Computed values

At the DFT-PBEsol level, ScGa2AlN4 (#111) shows a bulk elastic modulus of 175 GPa.
According to DFT-PBE, CdHgZn2S4 (#156) has a Debye characteristic temperature from elastic data of 243.9 K.
According to hybrid DFT (HSE06), epsilon-FeSi (#198) (remark: doubtful: the step to a band edge, which was taken from another method's bands, may not hold here) has a calculated minimum direct band gap of 1.431 eV. When it is measured, the smallest direct gap is 0.07 eV (cubic FeSi (B20), single crystal, 7 K, spectroscopic ellipsometry).
At the DFT-PBEsol level, LiBaGaP2 (I-4m2) (+1% uniaxial strain along [001]) shows a harmonic average of the effective mass of holes over crystal directions of 0.275 m_0, a strain energy E_s of 0.504 meV/atom and a uniaxial stress (tension positive) of 0.835 GPa.
According to hybrid DFT (HSE06), Al4TeSe2S (#156) has a calculated minimum direct band gap of 2.146 eV.
At the PBEsol+D3 level, AuSbSSe (#160) (at a pressure of 3 GPa) shows a calculated minimum direct band gap of 1.381 eV.
At the DFT (r2SCAN) level, In4PAs3 (#160) shows an a of 4.284 Å, a lattice constant c of 41.97 Å, a ρ of 5.340 g/cc and a mean NN distance of 2.610 Å.
According to PET-MAD-S 1.6 (machine-learned potential), MoTiN2 (#187) (remark: without LO-TO splitting) has an ω_max(Γ) of 647 cm^-1.
At the DFT (r2SCAN) level, MgCdGe (#119) shows a D(E) averaged from about 0.2 eV below to about 0.2 eV above E_F of 0.437 states/eV per atom and a mean Fermi speed of 8.405 10⁵ m/s.
At the PBEsol+D3(BJ) level, Mg2SSe (#166) ((11-20) plane strained biaxially by +1.2%) shows a lowest optical phonon frequency at Γ (imaginary shown as negative) of 140.1 cm^-1.
At the DFT (LDA) level, Zn4S3Se (#156) shows an atomic volume of 19.5 A^3/atom.
At the DFT-PBEsol level, HfZr2TiSi8 (#38) shows a calculated energy gap of 0.00 eV.
At the DFT-PBEsol level, BaWSb2 (#139) shows an E_form of -0.25 eV per atom.
At the DFT-PBE level, cubic perovskite SrHfS3 shows a single-crystal elastic constant C44 of 32.01 GPa, a ν_VRH of 0.278, a polycrystalline longitudinal elastic wave velocity v_l of 5.219 km/s, an aggregate shear-wave velocity V_S of 2.894 km/s and a Debye characteristic temperature from elastic data of 330.3 K.
At the HSE06@PBE level, antifluorite Rb2S (Fm-3m) (at 3 GPa) shows a calculated energy gap of 3.18 eV.
According to DFT (LDA), Zr4Co7Ge6 (Im-3m) (+0.5% uniaxial strain along [001]) has a calculated energy gap of 0.00 eV.